Simulation summary

We ran HSE06 hybrid DFT on the sodium barium niobium oxide NaBa3NbO6 [#167] and found that its calculated least direct gap is 4.64 eV.

We ran G0W0 with the Bethe-Salpeter equation (from r2SCAN) on the lanthanum yttrium oxide La3YO6 [#148] and found that its calculated optical gap by G0W0 and the Bethe-Salpeter equation is 5.72 eV, its energy of the lowest direct exciton by G0W0 and the Bethe-Salpeter equation is 5.74 eV and its calculated binding energy of the exciton that the optical gap counts is 0.41 eV.

We ran r2SCAN meta-GGA on the (010) surface of CeNi [Cmcm] (remark: on (010), with the saddle 0.70 eV below the gas) and found that its barrier to splitting gaseous H2O in r2SCAN is 0.00 eV.

When the (001) face of FeNi2 intermetallic [#71] is calculated with r2SCAN meta-GGA, the surface energy is 2.59 J/m2.

We ran r2SCAN+rVV10 on wurtzite GaSb [#186] and found that its bulk modulus is 56 GPa. Measurements on GaSb (zincblende, F-43m) find a bulk modulus of 56 GPa.

We ran HSE06 hybrid DFT on ordered ZnTe0.5Se0.5 [#122] and found that its calculated least direct gap is 2.22 eV and its calculated band gap with spin-orbit coupling is 2.01 eV. Measurements on ZnTe0.5Se0.5 (alloy, F-43m) find a band gap of 2.12 eV and a band gap of 2.3 eV.

We ran r2SCAN meta-GGA on the (211) surface of Ta4NiAl [P4/mcc] and found that its adsorption energy of F by r2SCAN is -2.304 eV.

We ran r2SCAN+rVV10 on C4H6O2N4 [#63] and found that its magnetic moment is 0.00 μB/atom.

We ran HSE06 hybrid DFT on monoclinic Cu2GeS3 and found that its calculated least direct gap is 1.24 eV. In the lab, Cu2GeS3 (Cc) shows a band gap of 1.65 eV (powder, 295 K, quantum-efficiency edge).

When the (100) face of CuCdIn4 intermetallic [#124] is calculated with r2SCAN meta-GGA, the adsorption energy of whole CO2 in r2SCAN is -0.09 eV.

When the vanadium boride V2B [#140] is calculated with r2SCAN meta-GGA, the volume is 10.4 Å³/atom.

We ran r2SCAN meta-GGA on the (0001) face of Bi6O8S [#148] (remark: may be polar) and found that its surface energy is 0.56 J/m2.

When the (010) face of double perovskite WMgCa2O6 is calculated with r2SCAN meta-GGA, the ionization potential is 6.61 eV.

We ran an optimally tuned hybrid (PBE-based) on SrCaLaBiO6 [Pc] and found that its tuned share of exact exchange at short range is 21.9 % and its spread of the Wannier function that it's tuned on is 1.70 Å².

When the platinum cadmium silicide PtCdSi [#62] is calculated with r2SCAN meta-GGA, the bulk modulus is 137 GPa.

We ran r2SCAN meta-GGA on the (211) surface of Zr2Ni2Ag [P4/mbm] (no spin) and found that its surface energy is 1.79 J/m2.